Simulation summary

| crystal | space group | system | functional | remark | result | expt. |
|---|---|---|---|---|---|---|
| pristine (001) facet of monoclinic-phase HfO<sub>2</sub> | - | ordered monolayer of the phosphonic acid C12H11O3P (R-PO(OH)2 → RPO3H* + H*, R = biphenyl-4-yl, H* on a surface anion), coverage 3.79 molecules nm⁻², 2 per surface cell | optB88-vdW on rev-vdW-DF2 geometries | not checked against measurements; includes a rearrangement of the surface | reaction energy per molecule (from the uncoated surface and the gas, negative if favourable) -4.45 eV | - |
| single Si vacancy at the mixed Rh/Si-terminated RhSi(101) surface (MnP type) | - | top atoms rearranged into the most stable geometry found in the bulk-terminated surface cell | PBEsol + transition-state theory with r2SCAN vibrations | the same calculation in r2SCAN missed its lab check on pure metals' adatoms | log10 of the defect's own diffusion coefficient in cm²/s at 300 °C (along [010]) -7.4; log10 of the surface mass-transport diffusivity δD in cm³/s at 100 °C (along [010], stoichiometric crystal) -31.6; log10 of the surface mass-transport diffusivity δD in cm³/s at 300 °C (along [010], stoichiometric crystal) -24.3; log10 of the surface mass-transport diffusivity δD in cm³/s at 400 °C (along [010], stoichiometric crystal) -22.3 | - |
| hydroxylated β-Ga2O3(010), with 5.8 terminal OH and 5.8 bridging OH per nm² | - | reaction O-ZnEt* + H2O → O-Zn(OH)* + C2H6 (co-reactant's ligand exchange; following O-H* + ZnEt2 → O-ZnEt* + C2H6; the grafted Zn is bonded to one O and two OH of the surface), 1.37 nm² cell | transition-state theory on ωB97M-V//r2SCAN+rVV10 | r2SCAN+rVV10 missed its lab check on barriers; the barrier may be largely the molecule's release from another site | log10 of the rate constant of crossing the barrier in s⁻¹ (from the adsorbed state, 300 °C) 8.1; log10 of the rate constant of crossing the barrier in s⁻¹ (from the adsorbed state, 400 °C) 8.8 | - |
| molybdenum | Im-3m | bromine interstitial (Br<sub>i</sub>), most stable configuration, Br chemical potential from HBr (reactant) and H<sub>2</sub> (product) | RPBE on rescaled r2SCAN geometries | not checked against measurements; the small cell strains the interstitial, raising its energy | solution energy (without zero-point energy) 8.97 eV; solution energy (with zero-point energy from r2SCAN) 9.00 eV | - |
| the gas-phase dissociation Co(CO)2(NO)(PH3) → Co(CO)(NO)(PH3) + CO | - | - | B2GP-PLYP-D3(BJ)//ωB97X-D3(BJ) | not checked against measurements | bond dissociation energy at 0 K 1.63 eV | - |
| transition state in the aqueous cleavage of the Si-O bond of Si(CH3)3-OSi(OH)3 (a cluster model of a silylated oxide or low-k film) by water (helped by H3PO4) | - | 3 further explicit waters, etchant at 1 mol/L, direct path with no adduct; at this point: Si-O forms, Si-O breaks and 2 H transfers | B3LYP-D4/C-PCM | - | Si-O distance (bond to the leaving group) 2.348 Å; magnitude of the imaginary frequency 77 cm-1; Si-O distance (forming bond) 1.903 Å; angle between the forming bond and the bond to the leaving group 177 degrees | - |
| otherwise H-covered Ge(110) | - | reaction SnH3* → SnH* + H2(g) (elimination from an adsorbed fragment; the group's H leaves with one of its own H atoms) at two bonded surface atoms (Ge-SnH3 and Ge-H), 1.36 nm² cell | transition-state theory on ωB97M-V//r2SCAN+rVV10 | not checked against measurements; a higher saddle may lie on the way; the surface rearranged as it relaxed | log10 of the rate constant of crossing the barrier in s⁻¹ (300 °C) -1.2; log10 of the rate constant of crossing the barrier in s⁻¹ (400 °C) 1.0; log10 of the rate constant of crossing the barrier in s⁻¹ (500 °C) 2.5 | - |
| amorphous InGaZnO_x (In/Ga/Zn molar ratio 3/1/2) | - | O atom (bonded to 3 In at 2.07 to 2.14 Å), melt-quench model no. 4, without defects | LAK on r2SCAN geometries | such values missed their lab check; a learned potential made the glass | quadrupole coupling C_Q of ¹⁷O 2.44 MHz | - |
| wurtzite gallium(III) nitride | P6<sub>3</sub>mc | silver interstitial (Ag<sub>i</sub>) | r2SCAN with HSE06 band edges | a lower state may be missing; a further charge may be stable | highest stable charge 1 e; lowest stable charge 0.00 e | - |
| Ti_i in amorphous Ta<sub>4</sub>N | - | seeded in the largest open-volume sites and relaxed, site-averaged | RPBE on r2SCAN geometries | the same calculation in r2SCAN missed its lab check; a learned potential made the glass; single hops understate the barrier to diffusion | barrier of the easiest single hop 2.06 eV; solution energy at the easiest hop's saddle (against bulk Ti) 1.89 eV | - |
| gas-phase reaction ZnH(NEtMe) → Zn(NEtMe) + H | - | - | r2SCAN-D4//PBE0-D3(BJ) | - | bond dissociation enthalpy at 298 K 333.6 kJ/mol | - |
| few-layer MoS<sub>2</sub> (5 layers, AbA CaC AcA CbC BcB stacking order) | - | stacking listed bottom to top, anions in uppercase | DFT-LDA | not checked against measurements | mean electrostatic potential at layer 2's atoms minus layer 1's (from the bottom) 93.7 mV; mean electrostatic potential at layer 3's atoms minus layer 2's (from the bottom) 0.0 mV; mean electrostatic potential at layer 4's atoms minus layer 3's (from the bottom) -80.9 mV; mean electrostatic potential at layer 5's atoms minus layer 4's (from the bottom) -15.3 mV | - |
| amorphous InGaZnO4 with 6.9 OH per nm² | - | C atom (in C10H14InO4; bonded to 3 H and C; one of 4 alike) of the adsorbed product of the step O-H* + In(acac)3 → O-In(acac)2* + Hacac, coverage 0.86 per nm² | r2SCAN ΔSCF on r2SCAN+rVV10 geometries | its lab check passed, but had no case like this; one small patch, and a learned potential made the glass; the surface is metastable, as it has a lower form; the product may have lower forms | core-level C 1s binding energy (from the vacuum level of the adsorbate-free surface, calibrated to one measured line) 289.86 eV | - |
| zinc-blende aluminum antimonide | - | phosphorus atom occupying an antimony lattice site (P<sub>Sb</sub>), zero net charge | HSE06 hybrid DFT | - | distance from P to Al (the 4 nearest Al) 2.45 Å; stretching force constant between P and Al (the 4 nearest Al) 4.5 eV/Å² | - |
| Pt(111) without adsorbates | - | one impact of a neutral 4 eV Xe atom, incident angle 45° (0° = normal), undeflected path 0.94 Å from one Pt and 1.90 Å from a second, both in the top layer, sample at 0 K, depths referenced to the topmost host atom, negative outward | r2SCAN molecular dynamics | the total energy wasn't well conserved; one trajectory, not a mean | kinetic energy of the projectile (at 1.3 fs) 4.07 eV; kinetic energy of the projectile (at 27.2 fs) 4.10 eV; kinetic energy of the projectile (at 53.6 fs) 4.12 eV; kinetic energy of the projectile (at 80.1 fs) 4.05 eV; kinetic energy of the projectile (at 107.3 fs) 3.42 eV; kinetic energy of the projectile (at 125.1 fs) 2.71 eV | - |
| diamond (carbon) | - | substitutional titanium impurity (Ti<sub>C</sub>), charge -1, spin 1/2, about D2d symmetry, nucleus: Ti with 12 C at 1.85 to 2.58 Å, part of the defect and with the most spin | PBEsol on HSE06 geometries | - | net spin on the atom (in its Voronoi cell) 0.594 electrons | - |
| amorphous Ga-Zn mixed oxide with a molar Ga-to-Zn ratio of 2:1 | - | O atom (bonded to 3 Ga and 1 Zn; to 2 Ga and 1 Zn without the defect; 2.08 Å from the defect) at an O vacancy holding two H (charge +2; as one H on metal and a hydroxyl; the missing O was bonded to 3 Ga; nearest metals Ga at 1.6 Å, Ga at 2.0 Å, Ga at 2.3 Å, Zn at 3.1 Å and Ga at 3.2 Å) | HSE06 on r2SCAN geometries | such values missed their lab check; a learned potential made the glass | quadrupole coupling C_Q of ¹⁷O 4.18 MHz | - |
| [Al(C<sub>6</sub>H<sub>5</sub>O)(H<sub>2</sub>O)<sub>5</sub>]²⁺ complex in water | - | octahedral, singlet, ligand bound by 1 phenolic O; ligand, in any protonation state: phenolate | ωB97M-V/SMD//B3LYP-D4 with no outer waters | - | intrinsic atomic orbital charge on Al 1.53 e; intrinsic atomic orbital charge on the phenolate ligand -0.63 e; mean intrinsic atomic orbital charge per water ligand 0.22 e; intrinsic atomic orbital charge on the most positive H 0.456 e | - |
| amorphous In-Ga-Zn oxide (In:Ga:Zn = 10:1:1) | - | O atom (bonded to 2 In and 2 Zn; 3.89 Å from the defect) at interstitial H (charge -1; as H on metal; nearest metals In at 2.0 Å, In at 2.0 Å, In at 2.5 Å, In at 3.0 Å and Zn at 3.1 Å) | r2SCAN meta-GGA | not checked against measurements; a learned potential made the glass; usually not the lowest form at this charge; without the cell's charged background, about 0.2 eV higher per unit of positive charge; with the core hole its sign may differ | initial-state O 1s binding-energy shift (relative to its element's mean in the defect-free film) 0.20 eV; initial-state O 1s binding-energy shift (relative to the same atom without the defect) 0.02 eV | - |
| beta-Si3N4 | P63/m | Ge on Si's site next to O on N's site, charge 0, spin 1/2, on the N site with 3 Si at a mean 1.73 Å, about Cs symmetry, nucleus: Ge with 3 N at 1.84 to 1.86 Å, part of the defect and with the most spin | PBEsol on HSE06 geometries | this charge is never the stable one | quadrupole coupling eQVzz/h of ⁷³Ge 4.46 MHz; net spin on the atom (in its Voronoi cell) 0.483 electrons | - |
| epsilon-TiH2 | I4/mmm | - | DFT (PBEsol) | - | lattice constant a 3.169 Å; lattice constant c 4.160 Å | a = 3.2, c = 4.27 Å (80 K) |
| Ir substituting for Ta in amorphous Ni<sub>50</sub>Ta<sub>50</sub> | - | average over sites | PBEsol on r2SCAN geometries | the same calculation in r2SCAN missed its lab check; a learned potential made the glass; only 2 sites gave a value; sites were chosen for an easy hop of the host's atom | activation energy of the vacancy hop relative to Ta's own (barrier difference less binding) 1.18 eV | - |
| a-GaF<sub>3</sub> | - | reaction Ga* + 3 F* + 3 Sn(acac)2(g) → Ga vacancy + Ga(acac)3(g) + 3 SnF(acac)(g) at a top Ga atom (originally bonded to 5 F), cell area 1.39 nm² | rev-vdW-DF2//r2SCAN+rVV10 | r2SCAN+rVV10 missed its lab check on which materials etch; one site of one small amorphous model | overall reaction energy per atom removed 0.77 eV | - |
| amorphous Al2O3 with 7.2 OH per nm² | - | trimethylaluminium adsorbed on a full inhibitor layer of (dimethylamino)trimethylsilane (bound by SiMe3(NMe2) + H* → SiC3H9* + C2H7N; 2.7 per nm²), less one molecule per cell,, 1.11 nm² cell | transition-state theory on ωB97M-V//r2SCAN+rVV10 | not checked against measurements; one patch of a glass that a learned potential made; the slab has a lower form; with estimated vibrations | Arrhenius activation energy of molecular desorption (250 °C) 1.79 eV; log10 of the rate constant of molecular desorption in s⁻¹ (150 °C) -2.3; log10 of the rate constant of molecular desorption in s⁻¹ (250 °C) 1.7; log10 of the rate constant of molecular desorption in s⁻¹ (350 °C) 4.5 | - |
| monoclinic Hf<sub>0.5</sub>Zr<sub>0.5</sub>O<sub>2</sub> of space group P21/c doped with Al (6.25% of cation sites) and Ce (3.12% of cation sites), compensated by vacancies on 1.56% of O sites | - | cell and ions relaxed to zero stress, single Zr<sub>15</sub>Hf<sub>14</sub>Al<sub>2</sub>CeO<sub>63</sub> SQS cell | r2SCAN meta-GGA | not checked against measurements | calculated band gap (counting any defect levels) 2.30 eV | - |
| BHCl<sub>2</sub> adsorbed on the Ir(111) surface | - | - | rev-vdW-DF2 | some starts fell apart, so it may be short-lived | shortest bond from adsorbate Cl to surface Ir 2.44 Å; shortest bond from adsorbate B to surface Ir 2.14 Å; Cl-B bond length within the adsorbate 1.95 Å; B-H bond length within the adsorbate 1.20 Å | - |
| gas-phase reaction Co(acac)3 + H2O → Co(OH)(acac)2 + Hacac | - | acac: acetylacetonato | ωB97M-V//PBE0-D3(BJ) | not checked against measurements; a ground state's spin is unsure | reaction enthalpy at 298 K 132.7 kJ/mol; Gibbs energy of reaction at 298 K and 1 bar 105 kJ/mol; Gibbs energy of reaction at 500 K and 1 bar 84 kJ/mol; Gibbs energy of reaction at 700 K and 1 bar 64 kJ/mol | - |
| reaction Rh(Me-amd)(CO)* → Rh(CO)* + Me-amd* on Al/Rh-terminated RhAl(110) | - | Me-amd: N,N'-dimethylacetamidinate | rev-vdW-DF2 | this method missed its lab check; the top lies below the separated reactants or products | activation barrier from the adsorbed reactant 0.32 eV | - |
| amorphous In-Ga-Zn oxide (In:Ga:Zn = 1:3:2) | - | Zn atom (bonded to 5 O; 3.73 Å from the defect) at interstitial H (charge -1; as a hydroxyl; nearest metals Ga at 2.4 Å, Zn at 2.6 Å, In at 2.9 Å, Zn at 3.0 Å and Zn at 3.0 Å) | HSE06 on r2SCAN geometries | such values missed their lab check; a learned potential made the glass; metals trap two of the electrons, and in HSE06 such forms are almost never as stable as charge +1; includes a lasting rearrangement of the glass | quadrupole coupling C_Q of ⁶⁷Zn -17.7 MHz | - |
| ferroelectric LiTaO3 | R3c | interstitial Ru | HSE06 hybrid DFT | a lower state may be missing; this method missed its lab check on levels | emission width at 300 K (hole capture at charge +2) 0.66 eV | - |
| Mg-substituted GaAs (F-43m, 3.7% Mg occupancy on the Ga site, 8.1×10²⁰ cm⁻³) | - | periodic charge-neutral doping, pristine r2SCAN lattice constants, SOC not included | r2SCAN meta-GGA | not checked against measurements | shift of the valence band edge on doping (aligned at the host's cores) 0.068 eV; spectral weight kept by the valence band edge 96 %; share of the valence band edge on Mg 0.6 %; shift of the conduction band edge on doping (aligned at the host's cores) 0.070 eV; spectral weight kept by the conduction band edge 93 %; share of the conduction band edge on Mg 0.1 % | - |
| V–Cu pair (neutral atoms, isolated) | - | lowest-lying state found, measured from the free-atom dissociation limit | scalar-relativistic Hartree-Fock | not checked against measurements | interaction energy (0.5 Å apart) 1131.7 eV; interaction energy (0.6 Å apart) 584.7 eV; interaction energy (0.7 Å apart) 326.5 eV; interaction energy (0.8 Å apart) 194.9 eV; interaction energy (0.9 Å apart) 121.2 eV; interaction energy (1 Å apart) 76.80 eV | - |